According to our DFT code (r2SCAN), GeSi grown at 750 °C with 50% Si and Ga doping of 10^17.9 cm⁻³ has a log₁₀ of the valence-band hole concentration in cm⁻³ of 17.81, an acceptor ionization energy of 0.0241 eV and a supersaturation of the dopant of -0.883 eV. At the r²SCAN level, interstitial H (H_i) in Pd8B [Pmmm] shows an E_b of one added H atom of 0.28 eV, a relaxation volume Ω_rel of an interstitial hydrogen atom of 3.7 Å^3 and a ΔM_tot of the cell on adding one H atom of -1.78 Bohr magnetons. At the r2SCAN+rVV10 level, CuSe2Cl [P21/c] shows a net magnetization of 0.0 μB/atom. According to r²SCAN, cubic HfSrO3 [Pm-3m] has a net magnetization of 0.0 μB/atom. At the GGA-PBE level, Hg7Tl2Te10 [P-4m2] shows a mass per unit volume of 7.14 g/cm³, a formation energy ΔE_cp relative to the most competing phases of 46 meV/atom, a cohesive energy of 1.68 eV atom⁻¹ and a DOS at E_F of 0.32 per eV per atom. According to VASP (PBE) and PyCCE, NV⁻ in diamond with back Si, 0.5% ¹³C and 2.5% ²⁹Si has a nuclear memory count per defect centre of 0.166, an inhomogeneous spin coherence time of 4.38 µs and a T_2^Hahn of 1.92 ms. At the HSE06 defect energies in mass action level, the 4H polytype of SiC containing 10^20.52 Al dopant atoms/cm³ after growth at 2200 °C in a 10^−1 bar hydrogen ambient with anion share 1 (remark: hydrogen from H2 or its compound with the anion, whichever gives it the lower chemical potential) shows a log₁₀ of the valence-band hole concentration in cm⁻³ of 19.79, a log10 of the compensating charge concentration in cm⁻³ of 18.32 and a supersaturation of the dopant of 0.229 eV. According to r²SCAN, PtLa2CaGe2(010) surface [Cmcm] has a work function of 2.4 eV. At the r²SCAN level, NpOSe [P4/nmm] shows a volume per atom of 18 A^3/atom. When it is measured, the volume is 17.31 Å³/atom (100 K, diffraction). According to r²SCAN, Ta2B [I4/mcm] has a ΔE_f of -0.6 eV atom⁻¹. At the r²SCAN level, Rh6MgAs4 [P-6m2] shows a ΔE_f of -0.6 eV atom⁻¹. According to VASP (LDA), the Ga primary knock-on atom in GaP strained by +1% has a displacement threshold energy of 9.12 eV, a Frenkel pair formation energy of 5.47 eV, a barrier height for the return path of 0.377 eV and a relaxation volume of the pair of -0.508 Å^3. At the r2SCAN+rVV10 level, NiY2Br [Pnma] shows a ΔE_f of -0.9 eV atom⁻¹. At the PBEsol against the same structure level, AlPO4 [Cmcm] (compare: structure) shows a PBEsol energy above the lower-energy polymorph reported for this attempt of 38 meV/atom. According to r²SCAN, Ca2CeO4 [Pbam] has a net magnetization of 0.0 μB/atom. At the r²SCAN level, Pa3Ni2B2N3 [I4/mmm] shows a ΔE_f of -1.2 eV atom⁻¹.